Simulation summary

Formula; Space group; System; Theory; Remark; Result; experiment
Y5C; R-3m; +2.4% uniaxial strain along [1-100], other dimensions held; DFT (r2SCAN); -; calculated electronic band gap 0.00 eV; -
CrRu5Si4; P4/mmm, #123; -; DFT (PBEsol); not the ground state; E_form -0.55 eV/atom; -
Ba2Cu2Cd2S5; C2/m; -; r2SCAN+D3(BJ)-ATM; -; m_e* 0.28 m_0; -
γ′-AlPt3; -; -2% isotropic strain within the (111) plane; DFT (r2SCAN); doubtful; ΔE vs. the undeformed cell 18.14 meV atom⁻¹; -
IrK4S4; C2/m, #12; -; DFT (PBEsol); not the ground state; E_form -0.74 eV/atom; -
BaSr2Mg3O6; C2; +1.5% shear strain between [100] and [010]; HSE12s; -; calculated electronic band gap 4.87 eV; -
CoFe14Pb; Cmmm, #65; -; PET-OMat-S (machine-learned potential); -; bulk elastic modulus 132 GPa; -
PbSeTi; P4/nmm, #129; -; PET-OMAD-S (machine-learned potential); -; volume per atom 21.3 Å³ per atom; -
FeSi-type RuSi; P2_13, #198; +1.5% (111) biaxial strain, out-of-plane dimension fixed; hybrid DFT (HSE06); -; "nearest-neighbor distance averaged over all atoms 2.375 angstrom; shortest Si nearest-neighbour distance 2.359 angstrom; maximum first-shell Si–neighbour separation r_max 2.961 angstrom"; -
GaO4Sb; C2/m, #12; -; SCAN; -; calculated direct gap E_g,dir 2.133 eV; -
Ge3PbTe4; R-3m, #166; -; MACE-MPA-0 (machine-learned potential); -; E_form -0.17 eV/atom; -
beta-GeTe; -; -; DFT (r2SCAN); -; volume per atom 26.7 Å³ per atom; volume = 27.27 Å³/atom (diffraction)
β-NTa2; -; uniaxial [1-100] strain of -1.2%; rev-vdW-DF2; -; calculated electronic band gap 0.00 eV; unstrained NTa2 (phase not stated): band gap = 0 eV (metallic, no gap)
CrRh6Ru2; C2/m, #12; +1.2% isotropic strain within the (001) plane; DFT (r2SCAN); -; calculated electronic band gap 0.00 eV; -
AuCl3; P2_1/c, #14; -; OFR2; -; median optical transition energy 4.155 eV; -
AgBaO4P; I-4, #82; -; DFT (r2SCAN); -; E_form -2.34 eV/atom; -